At the DFT (PBEsol) level, 211 MAX phase V2AlC shows a vL of 8.63 km/s, a speed of sound (shear) of 5.32 km/s and a θ_Debye of 769 K. When it is measured, the longitudinal speed of sound is 7.989 km/s (polycrystal, ultrasonic speeds of sound), the transverse speed of sound is 4.913 km/s (polycrystal, ultrasonic speeds of sound) and the Debye temperature is 681 K (211 MAX phase, calorimetric).
At the BLYP level, B2 GdRh shows a vL of 3.56 km/s, a speed of sound (shear) of 1.56 km/s and a θ_Debye of 187 K. As measured, GdRh (Pm-3m) has a Debye temperature of 198 K (CsCl type, polycrystal, calorimetric, heat pulse calorimetry).
According to revTPSS, Hf2InC MAX phase has a vL of 4.90 km/s, a speed of sound (shear) of 2.97 km/s and a θ_Debye of 377 K. When it is measured, the Debye temperature is 330 K (211 MAX phase, calorimetric).
According to revPBE+D3, zincite (ZnO) has a vL of 5.71 km/s, a speed of sound (shear) of 2.56 km/s and a θ_Debye of 374 K. When it is measured, the longitudinal speed of sound is 6400 m/s (hexagonal, point group 6mm, single crystal, extensional mode), the transverse speed of sound is 2945 m/s (single crystal, thickness shear mode) and the Debye temperature is 440 K (calorimetric, adiabatic calorimetry below 20 K).
At the r2SCAN meta-GGA level, ZnWO4 (P2/c, #13) shows a vL of 5.48 km/s, a speed of sound (shear) of 2.67 km/s and a θ_Debye of 398 K.
According to DFT (PBE), YNiGe3 (Cmmm, #65) has a vL of 5.12 km/s, a speed of sound (shear) of 2.98 km/s and a θ_Debye of 372 K. As measured, it has a Debye temperature of 236 K (from the heat capacity, on a single crystal).
At the RPBE level, Ti2AlC MAX phase shows a vL of 8.41 km/s, a speed of sound (shear) of 5.29 km/s and a θ_Debye of 715 K. As measured, Ti2AlC (P63/mmc) has a longitudinal speed of sound of 8.53 km/s (by ultrasonic pulse echo, on a polycrystal), a transverse speed of sound of 5400 m/s (211 MAX phase) and a Debye temperature of 732 K (polycrystal, from elastic constants, ultrasonic speeds of sound).
At the optB86b-vdW level, beta-FeSe (P4/nmm, #129) shows a vL of 3.20 km/s, a speed of sound (shear) of 1.98 km/s and a θ_Debye of 230 K. When it is measured, the Debye temperature is 210 K (calorimetric, specific heat).
At the MS2 level, monoclinic Cu2GeS3 (Cc, #9) shows a vL of 5.31 km/s, a speed of sound (shear) of 2.77 km/s and a θ_Debye of 347 K. In experiments on Cu2GeS3 (Cc), the longitudinal speed of sound is 5.66 km/s (298 K, ultrasonic) and the Debye temperature is 254 K (300 K).
At the optB86b-vdW level, MnGa4 (Im-3m, #229) shows a vL of 5.30 km/s, a speed of sound (shear) of 3.21 km/s and a θ_Debye of 408 K. When it is measured, the Debye temperature is 389 K (cubic PtHg4 type, calorimetric, relaxation calorimetry).
According to SCAN, D019 Mg3Cd has a vL of 4.58 km/s, a speed of sound (shear) of 2.50 km/s and a θ_Debye of 301 K. In experiments on it, the Debye temperature is 290 K (calorimetric, low-temperature limit).
According to LAK, rock-salt EuTe (Fm-3m) has a vL of 3.27 km/s, a speed of sound (shear) of 1.96 km/s and a θ_Debye of 190 K. Measurements on it find a Debye temperature of 134 K (NaCl type, diffraction, from X-ray Debye-Waller factors).